First-principles data

When monoclinic V4WO13 [Pm, #6] is calculated with r²SCAN (remark: without LO-TO splitting), the highest Γ-point phonon frequency is 1036 cm⁻¹.
When α-LiNH2 is calculated with r²SCAN (remark: without LO-TO splitting), the highest Γ-point phonon frequency is 3508 cm⁻¹. As measured, it has a highest zone-centre phonon of 3324 cm⁻¹ (tetragonal lithium amide, powder, Raman microscopy).